Simulation summary

* Cu2ScGaO4 (P-3m1), neutral Ga interstitial, 32-atom cell: GGA-PBE maximum host-atom displacement Δr_max 1.685 Å
* orthorhombic HfTa2C3 (Immm): GGA-PBEsol (remark: doubtful: it includes the strain energy of another functional's geometry) ΔHf -0.80 eV/atom
* orthorhombic Cu3Zn (Pmmm): GGA-PBEsol V/N 11.8 Å³/atom
* NaBiS2 (Fdd2), (100) surface, 9.9 Å film: GGA-PBE calculated direct gap Eg,dir 0.926 eV [observed: NaBiS2 (alloy, Fm-3m): band gap 1.4 eV (nanostructure, optical absorption)]